Calculated properties

formula & space group & system & functional & remark & result & measured \\
\hline
trigonal Cu3S4 & P-3m1, no. 164 & - & r²SCAN & - & net moment 0.00 μB per atom & - \\
TlInCl2 & Amm2 & - & r²SCAN+rVV10 & - & mean electron mass 0.37 electron masses & - \\
orthorhombic LuReB2 & Pnma, no. 62 & - & r²SCAN & - & root-mean-square Fermi velocity 2.68 10⁵ m/s & - \\
tetragonal LiGaS2 (lithium thiogallate) & P-4m2, no. 115 & - & r²SCAN & - & volume 19.7 Å³ per atom & LiGaS2 (Pna21): volume = 20.01 Å³/atom (diffraction) \\
SiPCl & Pmn21 & - & r²SCAN+rVV10, averaged at 300 K & - & mean hole mass 1.59 mₑ & - \\
tetragonal Nb5GaSb2 & I4/mcm, no. 140 & - & r²SCAN & - & energy of formation -0.39 eV per atom & - \\
rhombohedral HoCuSnCl6 & R-3, no. 148 & - & a symmetry test for piezoelectricity & - & largest harvesting figure e31,f²/ε 0.0 GPa; hydrostatic piezoelectric coefficient 0.0 pC/N; largest piezoelectric shear coefficient 0.0 pC/N; largest coupling of a shear thickness vibration 0.0 % & - \\
tetragonal CoNiSi4 & P4/mmm, no. 123 & - & r²SCAN & - & energy of formation -0.42 eV per atom & - \\
monoclinic BaHf(PO4)2 & C2/m, no. 12 & - & r²SCAN & - & volume 14.9 Å³ per atom & - \\
hexagonal ThIr3B2 & P6/mmm, no. 191 & - & GGA-PBEsol & - & energy of formation -0.71 eV per atom & - \\
cubic RbBaNi2H6 & Fm-3m, no. 225 & - & r²SCAN & - & largest atomic moment 0.91 μB; magnetisation 0.00 T; size of the spin polarisation at Fermi level 0.0 %; lead of parallel spins over the best other order -156 meV per magnetic atom & - \\
orthorhombic AgZnGaTe3 & C222_1, no. 20 & - & DD-RSH-CAM with spin-orbit coupling & - & calculated band gap 1.54 eV & - \\
rhombohedral Cs2PbBi2Te5 & R3m, no. 160 & - & r²SCAN+rVV10 & without LO-TO splitting & top optical phonon 139 cm⁻¹ & - \\
Al4SiC4 & P63mc & - & r²SCAN & - & volume 11.2 Å³ per atom & volume = 11.20 Å³/atom (298 K, diffraction) \\
Li2ScBe3Si3 & P-6m2 & - & r²SCAN & - & volume 13.4 Å³ per atom & - \\
monoclinic Rb3Ta2AsS11 & Cc, no. 9 & - & DD-r²SCANH with spin-orbit coupling & - & calculated band gap 3.34 eV & optical gap = 2.21 eV (powder, electronic absorption spectroscopy) \\
MnTe & P63/mmc & - & r²SCAN+rVV10 & - & calculated band gap 0.67 eV & MnTe (hexagonal, P63/mmc): optical gap = 1.35 eV (80 K, optical absorption) \\
monoclinic LiTaOCl4 & C2/m, no. 12 & temperature: 300 & self-consistent phonons (a learned potential corrected by r²SCAN+rVV10, on DFT's structure as the potential relaxed it when warm) & - & lowest static frequency in the superlattice at 300 K by SCPH in a potential corrected to r2SCAN 26 cm⁻¹; static frequency of the softest mode that doubles the cell at 300 K by SCPH in a potential corrected to r2SCAN 26 cm⁻¹; static frequency of the lowest optical mode at Γ at 300 K by SCPH in a potential corrected to r2SCAN 47 cm⁻¹; static frequency of the lowest optical mode at Γ, if it's polar, at 300 K by SCPH in a potential corrected to r2SCAN 47 cm⁻¹; anharmonicity σ, with zero-point motion, at 300 K by SCPH in a potential corrected to r2SCAN 0.32; volume at 300 K by SCPH in a potential corrected to r2SCAN 21.16 Å³ per atom & - \\
Ba2ZrSe4 & P42/ncm & - & r²SCAN+rVV10 & without LO-TO splitting & top optical phonon 270 cm⁻¹ & - \\
K2TiNiH6 & P-3m1 & - & r²SCAN+rVV10 & - & density 2.24 g/cm³; cohesive energy 2.79 eV/atom & - \\
trigonal Li2TiP2 & P-3m1, no. 164 & - & r²SCAN & - & density 2.66 g/cm³; cohesive energy 3.82 eV/atom; states at Fermi level 0.148 per eV per atom & - \\
trigonal RbSc(SO4)2 & P-3, no. 147 & - & r²SCAN & - & electronic permittivity 2.53; lowest optical vibration at Γ 67 cm⁻¹; highest vibration at Γ, with the longitudinal shift 1289 cm⁻¹ & - \\
Na2S2O8 & P-1 & - & r²SCAN & without LO-TO splitting & top optical phonon 1300 cm⁻¹ & - \\
NaAgO2 & Pnma & - & r²SCAN & - & energy of formation -0.77 eV per atom & - \\